DFT results

Formula; Symmetry; Case; observed; Functional; Cell volume per atom [Å^3/atom]
Ta; Im-3m; -; volume 18.01 Å³/atom (diffraction); PBE; 18.3
tetragonal GaAl2N3 (gallium aluminum nitride); I-4m2, tetragonal; -; -; LDA; 10.5
tetragonal Ni-Ag-Rh compound NiAgRh2; I4/mmm, tetragonal; -; -; PBEsol; 13.6
zinc-blende boron monoarsenide; -; (111) in-plane biaxial strain of +2.4%; unstrained BAs (F-43m): volume 13.63 Å³/atom (diffraction); GFN1-xTB (tight binding); 13.6
fluorite-type platinum dialuminide; Fm-3m, cubic; under 1.5 GPa; PtAl2 (Fm-3m) at ambient pressure: volume 17.20 Å³/atom (diffraction); AM05; 17.0
HfV2NbN4; P-6m2; -; -; r2SCAN; 9.8
cubic Sc3AlN (scandium aluminum nitride); Pm-3m, cubic; -; -; r2SCAN; 17.1
layered lithium cobaltate; R-3m, rhombohedral; (0001) in-plane biaxial strain of -1.2%; unstrained LiCoO2 (R-3m): volume 8.06 Å³/atom (diffraction); PBEsol; 7.8
α-hafnium metal; -; under 3 GPa; Hf (P63/mmc) at ambient pressure: volume 22.35 Å³/atom (diffraction); PBEsol; 21.0
trigonal HfWSi (hafnium tungsten silicide); P3m1, trigonal; -; -; r2SCAN; 17.8
trigonal CdMg2N2 (cadmium magnesium nitride); P-3m1, trigonal; -; -; PBEsol; 12.6
3C-carborundum; F-43m, cubic; +1% [001] uniaxial strain; unstrained SiC (F-43m): volume 10.35 Å³/atom (diffraction); Tersoff (force field); 10.4